Simulation summary

- TaWS2Se2 (P3m1, no. 156): LDA density of electronic states g(E) within roughly 0.4 eV on either side of the Fermi level 0.367 states/eV per atom
- Hg2PI (R3m, no. 160), Se incorporated on the P sublattice, 25% Se-doped: PBE (remark: doubtful) density of electronic states g(E) within roughly 0.4 eV on either side of the Fermi level 0.204 states/eV per atom
- TiWSi4 (titanium tungsten silicide) (F222, no. 22): PBE density of electronic states g(E) within roughly 0.4 eV on either side of the Fermi level 0.348 states/eV per atom
- Li7Pb2 intermetallic (Cmmm, no. 65), Cd incorporated on the Pb sublattice (next to 13 Li and 1 Pb), 1 of 8 replaced: r²SCAN density of electronic states g(E) within roughly 0.4 eV on either side of the Fermi level 0.192 states/eV per atom
- YHf2Zr intermetallic (Pmm2, no. 25): r²SCAN density of electronic states g(E) within roughly 0.4 eV on either side of the Fermi level 0.885 states/eV per atom
- TaWSe4 (tantalum tungsten selenide), Sb incorporated on the W sublattice in a sheet, 25% Sb-doped: r²SCAN density of electronic states g(E) within roughly 0.4 eV on either side of the Fermi level 0.285 states/eV per atom
- bcc Fe (Im-3m), Ru substituting for Fe, 1 in 32: PBEsol density of electronic states g(E) within roughly 0.4 eV on either side of the Fermi level 0.937 states/eV per atom, spin polarization P close to the Fermi level 33.07 %, total spin magnetic moment of the cell 67.03 μ_B, maximum site-projected spin moment 2.253 μ_B
- Pt3Se4S2 (R3, no. 146), neutral S monovacancy (site 2 of 2), 36-atom host supercell: r2SCAN+rVV10 density of electronic states g(E) within roughly 0.4 eV on either side of the Fermi level 0.217 states/eV per atom
- antiperovskite La3InC, neutral In monovacancy, 40-atom host supercell: revPBE density of electronic states g(E) within roughly 0.4 eV on either side of the Fermi level 0.782 states/eV per atom
- AuMnSn intermetallic (F-43m, no. 216): rev-vdW-DF2 density of electronic states g(E) within roughly 0.4 eV on either side of the Fermi level 0.310 states/eV per atom, spin polarization P close to the Fermi level 31.04 %, maximum site-projected spin moment 3.916 μ_B [expt.: ordered moment 3.8 μB (for Mn)]
- TiMoSSe3 (P3m1, no. 156), P incorporated on the Se sublattice (site 1 of 3), 1 of 12 replaced: GFN1-xTB (tight binding) (remark: doubtful: it relaxed to a cell whose proportions differ from the given one's by over 8%) density of electronic states g(E) within roughly 0.4 eV on either side of the Fermi level 0.467 states/eV per atom
- Ti3W3Sb2 (titanium tungsten antimonide) (R32, no. 155), neutral W monovacancy, 32-atom host supercell: PBEsol density of electronic states g(E) within roughly 0.4 eV on either side of the Fermi level 0.688 states/eV per atom
- Si3C (Imm2): r²SCAN density of electronic states g(E) within roughly 0.4 eV on either side of the Fermi level 0.099 states/eV per atom
- TaWMo2 intermetallic (Fm-3m, no. 225): PBE density of electronic states g(E) within roughly 0.4 eV on either side of the Fermi level 0.493 states/eV per atom
- TaVTeSe7 (P1): TPSS density of electronic states g(E) within roughly 0.4 eV on either side of the Fermi level 0.277 states/eV per atom, spin polarization P close to the Fermi level 1.17 %, maximum site-projected spin moment 0.733 μ_B
- ZrMoTi6S16 (zirconium molybdenum titanium sulfide) (Immm, no. 71): r²SCAN density of electronic states g(E) within roughly 0.4 eV on either side of the Fermi level 0.322 states/eV per atom, E_mix (ref. ZrTi3S8 and MoTi3S8, both Cmmm) 6.057 meV atom⁻¹